Calculated properties

Formula, Space group, Method, Average volume per atom [A^3/atom], experimental value
TiSiN2O, Cm, GGA-PBE, 13.3, -
TiTaCN, No. 160, PET-OMAD-S (machine-learned potential), 10.2, -
InAlGa2As3Sb, No. 8, GGA-PBEsol, 25.6, -
In3Ga3AsP5, No. 8, GGA-PBEsol, 23.1, -
AlRu, No. 166, PET-OMAD-S (machine-learned potential), 13.2, AlRu (Pm-3m): volume = 13.39 Å³/atom (diffraction)
GeCSi6O16, No. 81, GGA-PBEsol, 13.4, -
GeBiSbS4, R3m, rVV10, 24.6, -
ordered Si0.625Ge0.375, No. 215, GGA-PBE, 21.5, -
Y2ZnCu, Fm-3m, MS2, 21.4, -
niobium oxide arsenate (NbAsO5), No. 129, SevenNet-0 (machine-learned potential), 13.7, -
In3Ga3SbP5, No. 157, PET-OMat-S+D3(BJ) (machine-learned potential), 24.1, -
SrPd2Ge2, No. 139, MACE-MPA-0 (machine-learned potential), 20.4, -
TaWMo2, Cmm2, GGA-PBE, 16.4, -
HfZrVTiO8, No. 6, MACE-MPA-0 (machine-learned potential), 19.2, -
Ge2SiN4, No. 6, PET-OMAD-S (machine-learned potential), 11.7, -
InAl4P3As2, No. 160, GGA-PBE, 23.0, -
Ti2NbTaAl8, No. 8, PET-OMAD-S (machine-learned potential), 15.7, -
Cu2Al5, No. 2, LDA, 14.3, -
tin dioxide (SnO2), No. 180, SevenNet-0 (machine-learned potential), 23.4, SnO2 (P42/mnm): volume = 11.92 Å³/atom (diffraction)
ordered InP0.75As0.25, No. 38, GGA-PBE, 27.2, -
ScBi2SbTe6, No. 8, PET-MAD-S 1.6+D3(BJ) (machine-learned potential), 33.0, -
IrMn, No. 123, LDA, 12.1, volume = 13.53 Å³/atom (diffraction)
ZrWTe8, No. 89, GGA-PBE, 30.7, -
sphalerite-type cadmium telluride, -, revPBE+D3(BJ), 34.2, volume = 34.01 Å³/atom (diffraction)